1. Cl1 Cu1 La1 O7 Sb2 (P4/mmm), at a pressure of 3 GPa: SevenNet-l3i5 (machine-learned potential) mean atomic volume 14.8 Å3/atom
2. Ge1 P3 Zr2 (P-4m2): PET-MAD-S 1.6 (machine-learned potential) C44 43.46 GPa, ν_VRH 0.259, isotropic aggregate VP 5.994 km s⁻¹, transverse sound velocity vt of the polycrystalline aggregate 3.416 km s⁻¹, Debye characteristic temperature from elastic data 436.3 K
3. YN2 (yttrium nitride) (Fm-3m): DFT-r2SCAN (remark: doubtful: the cell is unstable against strain in DFT) C11 -27.71 GPa, C12 214.9 GPa, C44 53.49 GPa
4. Pd-Co-Ni compound Pd4CoNi4 (I4/mmm): SevenNet-0 (machine-learned potential) C44 100.9 GPa, ν_VRH 0.357, isotropic aggregate VP 5.089 km s⁻¹, transverse sound velocity vt of the polycrystalline aggregate 2.399 km s⁻¹, Debye characteristic temperature from elastic data 342.0 K
5. Mo-Fe-Pt compound MoFe2Pt3 (P4/mmm): DFT-r2SCAN DOS within ~0.2 eV of EF 0.544 states/eV per atom, DOS spin polarization near EF -30.63 %, max. atomic spin moment ms 3.361 μB
6. RhNiCu2Al4 (Imma): DFT-PBEsol isotropic aggregate VP 6.281 km s⁻¹, transverse sound velocity vt of the polycrystalline aggregate 3.330 km s⁻¹, Debye characteristic temperature from elastic data 475.3 K
7. Fe-Co-Al compound FeCo2Al3 (I4/mmm), 67% unlike-species pairs, I4/mmm ordering: DFT-r2SCAN formation enthalpy -0.42 eV atom⁻¹
8. BaRhWO6 (barium rhodium tungsten oxide) (P312): WC DOS within ~0.2 eV of EF 0.507 states/eV per atom, DOS spin polarization near EF -81.17 %, max. atomic spin moment ms 0.596 μB
9. Sc-Hf-Cd compound Sc3HfCd4 (P4/mmm): BLYP DOS within ~0.2 eV of EF 1.163 states/eV per atom
10. Nb-Co-Al-Ga compound Nb2Co4AlGa (P4/mmm), 100% unlike-species pairs, P4/mmm ordering: PET-OMat-S (machine-learned potential) mean atomic volume 13.3 Å3/atom
11. WC-type TaN, -2.4% biaxial strain parallel to (10-10): DFT-r2SCAN mean atomic volume 10.4 Å3/atom [observed: unstrained TaN (P-6m2): volume = 10.78 Å³/atom (diffraction)]
12. FeB-type MnB, under biaxial strain of +1.5% in the (010) plane, other dimensions fixed: r²SCAN-L DOS within ~0.2 eV of EF 0.328 states/eV per atom, DOS spin polarization near EF 13.70 %, max. atomic spin moment ms 2.189 μB
13. Cs2ScI5 (cesium scandium iodide) (P4/mmm): DFT-r2SCAN K0 9 GPa
14. Ti-Fe-Ni-Ga compound TiFeNiGa (F-43m): DFT-PBEsol (remark: not the ground state) calculated density 7.978 g/cm^3, average nearest-neighbor distance ⟨dNN⟩ 2.504 angstrom, a 5.782 angstrom, ⟨d⟩ from the Ga site to its 8 NNs 2.504 angstrom
15. MgBe3Se4 (magnesium beryllium selenide) (P-43m): WC harmonic mean of the directional hole effective masses 0.427 m0
16. FePdS2 (iron palladium sulfide) (P-6m2), under uniaxial strain of -1% in the [0001] direction: DFT-HSE06 DOS within ~0.2 eV of EF 0.296 states/eV per atom, DOS spin polarization near EF 50.22 %, max. atomic spin moment ms 2.712 μB
17. Cd3Dy (I4/mmm), +1.2% uniaxial strain along [110]: SevenNet-l3i5 (machine-learned potential) (remark: doubtful) strain energy 0.100 meV/atom, longitudinal stress in uniaxial tension (+) or compression (−) 0.111 GPa
18. SrCu2SiTe4 (I222): DFT-PBEsol (remark: doubtful: it relaxed to a cell whose proportions differ from the given one's by over 8%) mean atomic volume 27.6 Å3/atom
19. CoNi4 (I4/m), +3% shear strain between [110] and [001]: DFT-HSE06 magnetic moment per atom 1.05 μB per atom
20. LuAuO2 (lutetium gold oxide) (R-3m): PET-OMAD-S (machine-learned potential) mean atomic volume 15.3 Å3/atom
21. Al5C3N (P63mc): PET-MAD-S 1.6+D3(BJ) (machine-learned potential) C44 105.9 GPa, ν_VRH 0.211, isotropic aggregate VP 10.10 km s⁻¹, transverse sound velocity vt of the polycrystalline aggregate 6.111 km s⁻¹, Debye characteristic temperature from elastic data 899.2 K
22. Li2CaZrAs4 (lithium calcium zirconium arsenide) (P4mm), -0.75% biaxial strain parallel to (110): DFT-r2SCAN DOS within ~0.2 eV of EF 0.313 states/eV per atom, strain energy 1.084 meV/atom, mean in-plane stress (negative in compression) -0.968 GPa
23. Ir-Pt-Ni-Al compound IrPtNi3Al5 (P4mm), -1.2% biaxial strain parallel to (001): DFT-r2SCAN mean atomic volume 12.6 Å3/atom
24. C7H5P (Pc): HSE06+D3 ⟨d⟩ from the P site to its 2 NNs 1.718 angstrom